PbLi2 (space group Cmcm) | LAK | electronic density of states near the Fermi level (within about 0.2 eV) 0.248 states/eV per atom
Ti3WRu2 (space group P4/mmm) | HSE06 | electronic density of states near the Fermi level (within about 0.2 eV) 0.460 states/eV per atom
Ga5As2Sb3 (space group R-3m) | MVS | electronic density of states near the Fermi level (within about 0.2 eV) 0.421 states/eV per atom
AuCd2Ga (space group R3m) | r2SCAN+SOC | electronic density of states near the Fermi level (within about 0.2 eV) 0.323 states/eV per atom | mean Fermi velocity ⟨v_F⟩ 11.01 10⁵ m/s
MnTi3 (space group Immm) | r2SCAN | electronic density of states near the Fermi level (within about 0.2 eV) 0.710 states/eV per atom | mean Fermi velocity ⟨v_F⟩ 3.094 10⁵ m/s
AgYLaNa (space group P4mm) | HSE06 | electronic density of states near the Fermi level (within about 0.2 eV) 0.811 states/eV per atom
LaYRhPd (space group Amm2) | OFR2 | electronic density of states near the Fermi level (within about 0.2 eV) 0.617 states/eV per atom | mean Fermi velocity ⟨v_F⟩ 4.248 10⁵ m/s
Sc2SiTe (space group R-3m) | HSE06 | electronic density of states near the Fermi level (within about 0.2 eV) 0.117 states/eV per atom | G_Hill 45.29 GPa | VRH-averaged elastic modulus E 112.4 GPa | C11 129.4 GPa | C12 39.83 GPa | C13 47.66 GPa
SnCuAg (space group Cc) | PBEsol | electronic density of states near the Fermi level (within about 0.2 eV) 0.281 states/eV per atom | direction-averaged ω_p 6.266 eV | ρ × λ (directional average) 12.49 10⁻¹⁶ Ω m²
InAgAuCa (space group F-43m) | PBEsol | electronic density of states near the Fermi level (within about 0.2 eV) 0.402 states/eV per atom | mean Fermi velocity ⟨v_F⟩ 8.746 10⁵ m/s | G_Hill 20.96 GPa | VRH-averaged elastic modulus E 57.33 GPa | C11 87.55 GPa | C12 64.53 GPa
Ga3Ni2Ru (space group P4/mmm) | PBEsol | electronic density of states near the Fermi level (within about 0.2 eV) 0.396 states/eV per atom | G_Hill 77.11 GPa | VRH-averaged elastic modulus E 203.8 GPa | C11 254.5 GPa | C12 163.6 GPa | C13 143.2 GPa
PtCu2Ag (space group I-4m2) | LDA (VWN) | electronic density of states near the Fermi level (within about 0.2 eV) 0.351 states/eV per atom
AlCa3N3 (space group P4/mmm) | r2SCAN | electronic density of states near the Fermi level (within about 0.2 eV) 0.250 states/eV per atom
MgPd2Pt (space group P4/mmm) | r2SCAN | electronic density of states near the Fermi level (within about 0.2 eV) 0.890 states/eV per atom | mean Fermi velocity ⟨v_F⟩ 3.631 10⁵ m/s | G_Hill 54.14 GPa | VRH-averaged elastic modulus E 146.3 GPa | C11 204.2 GPa | C12 136.0 GPa
FePdOTe (space group P4/nmm), uniaxial strain ε = -1% along [110] | optB88-vdW+U | electronic density of states near the Fermi level (within about 0.2 eV) 0.426 states/eV per atom | near-E_F spin polarization -0.93 % | largest local spin magnetic moment μ_spin 3.842 μ_B
CuO (space group P3m1) | PBEsol | electronic density of states near the Fermi level (within about 0.2 eV) 1.163 states/eV per atom
L10 FePt (space group P4/mmm), at 3 GPa | WC | electronic density of states near the Fermi level (within about 0.2 eV) 0.666 states/eV per atom | mean Fermi velocity ⟨v_F⟩ 5.011 10⁵ m/s | near-E_F spin polarization -38.02 % | largest local spin magnetic moment μ_spin 2.918 μ_B; vs lab value: FePt (P4/mmm): ordered moment = 2.8 μB (for Fe, by neutron diffraction, on a bulk sample)
Cd2Sn2SSe2Te (space group Pmm2) | MS-B86bl | electronic density of states near the Fermi level (within about 0.2 eV) 0.196 states/eV per atom
WCrV (space group I4mm) | SCAN+rVV10 | electronic density of states near the Fermi level (within about 0.2 eV) 0.435 states/eV per atom | mean Fermi velocity ⟨v_F⟩ 6.441 10⁵ m/s
NbIr3 (space group Pm-3m), +0.75% biaxial strain in the (001) plane | PBEsol | electronic density of states near the Fermi level (within about 0.2 eV) 0.400 states/eV per atom | mean Fermi velocity ⟨v_F⟩ 6.047 10⁵ m/s | ΔE vs. the undeformed cell 3.080 meV atom⁻¹ | average in-plane normal stress (+ tensile, − compressive) 4.449 GPa
Cu, uniaxial strain ε = +2% along [110] | WC | electronic density of states near the Fermi level (within about 0.2 eV) 0.301 states/eV per atom | mean Fermi velocity ⟨v_F⟩ 10.84 10⁵ m/s | direction-averaged ω_p 9.005 eV | ρ × λ (directional average) 6.601 10⁻¹⁶ Ω m²; vs lab value: unstrained Cu (Fm-3m): plasma energy = 9.04 eV (unscreened Drude value)
AlHfSe (space group P4/nmm), same cell size and shape as HfGaSe | optB86b-vdW | electronic density of states near the Fermi level (within about 0.2 eV) 0.446 states/eV per atom
VW3NbC5 (space group P3m1) | WC | electronic density of states near the Fermi level (within about 0.2 eV) 0.502 states/eV per atom
NiZr2Sb (space group Amm2) | PBEsol | electronic density of states near the Fermi level (within about 0.2 eV) 1.008 states/eV per atom | mean Fermi velocity ⟨v_F⟩ 2.166 10⁵ m/s | G_Hill 59.77 GPa | VRH-averaged elastic modulus E 156.3 GPa | Hill-averaged Poisson ratio 0.307 | isotropic aggregate V_P 5.238 km/s